compound; space group; system; method; remark; calculated energy band gap [eV]; experiment
alpha-Zn3P2; P42/nmc; -2% biaxial strain in the (100) plane; DFT-PBEsol; doubtful: the gap is so narrow that the bands may be crossed or inverted; 0.1; unstrained Zn3P2 (P42/nmc): band gap 1.5 eV
In1 N7 Sc6; #12; -; DFT-PBEsol; -; 0.5; -
NbTa3Al4; Pmmm; -; DFT-PBE; -; 0.0; -
beta-Si3N4; P63/m; +2.25% uniaxial strain along [0001]; HSE06@PBE; -; 5.2; unstrained Si3N4 (amorphous): band gap 5.0 eV (298 K)
O3 Sc1 Y1; #194; -; DFT-PBEsol; -; 3.3; O3 Sc1 Y1 (phase not stated): band gap 5.8 eV (film, co-sputtered on Ge)
Cl1 Fe1 O1; #13; +1% uniaxial strain along [100]; DFT (LDA); -; 0.3; unstrained Cl1 Fe1 O1 (Pmmn): band gap 1.9 eV
Mg3 O5 Zn2; #139; at 10 GPa; PBE+D3; -; 2.4; -
Ge1 O4 Si1; #65; -; HSE03; -; 4.4; -
Bi2 Ge1 Se1 Te3; -; nanosheet; GLLB-SC; -; 1.4; -
Cl1 Fe1 N2 Zr1; #22; -; DFT-PBEsol; -; 0.0; -
O5 Sn1 W1; #6; -0.8% biaxial strain in the (001) plane; hybrid DFT (HSE06); -; 1.9; -
ZrS2; -; sheet, +4% uniaxial strain along a shortest lattice vector, other dimensions held; DFT (r2SCAN); -; 1.7; -
Ba2 Se6 Ti1 Zr1; #25; at 6 GPa; DFT (LDA); -; 0.0; -
Cd1 Er1 In1 Y1; #216; -; DFT-PBEsol; -; 0.0; -
Al1 Ga3 P4; #25; -3% uniaxial strain along [001], other dimensions held; HSE06@PBE; -; 2.0; -
Cl6 Cs1 Ge2 Rb1; #6; +0.8% uniaxial strain along [100]; hybrid DFT (HSE06); -; 4.7; -
O3-type NaCrS2; R-3m; -; vdW-DF-cx; -; 1.0; -
Al2 S1 Se1; #187; on the lattice of Ga2SeS; HSE06@PBE; -; 1.7; -
C5 Ge1 Si5 Sn1; #146; -2% biaxial strain in the (0001) plane; HSE06@PBE; -; 2.5; -
Mn3Co2O5; R-3m; -2.25% biaxial strain in the (11-20) plane; DFT-PBE; -; 0.0; -
Cu2 O2 Pb1; #15; -; PBE0; -; 2.4; band gap 1.7 eV (powder, optical measurement)
Ge2 Ni1 Pd1; #31; -4.5% biaxial strain in the (001) plane, other dimensions held; DFT (LDA); -; 0.0; -
Nb1 Si6 W2; #69; -; DFT-PBEsol; -; 0.0; -
4H-SiC; P63mc; -; hybrid DFT (HSE06); -; 3.2; band gap 3.26 eV (4H polytype)
Nb1 O7 Y3; #65; -; HSE06@PBE; -; 4.7; -
tetragonal BaTiO3; -; -; B3LYP; -; 3.5; band gap 3.2 eV (tetragonal)
Zn2Cd2SeTe3; R3m; -3.6% biaxial strain in the (0001) plane, other dimensions held; DFT-PBE; -; 0.5; -
Cd1 Mg4 S4 Te1; #160; -2% biaxial strain in the (0001) plane; PBE+D3(BJ); -; 0.5; -
Hf1 Si4 Ti2 Zr1; #6; +1.5% biaxial strain in the (010) plane; DFT-PBEsol; -; 0.0; -
Co1 Cu1 Nb1; #74; -1.2% uniaxial strain along [001]; DFT (r2SCAN); -; 0.0; -
Hf1 N2 V1; #123; spins ferromagnetic; DFT-PBEsol; -; 0.0; -
GeZrO4; P21/m; -; PBE0@PBE; -; 6.3; -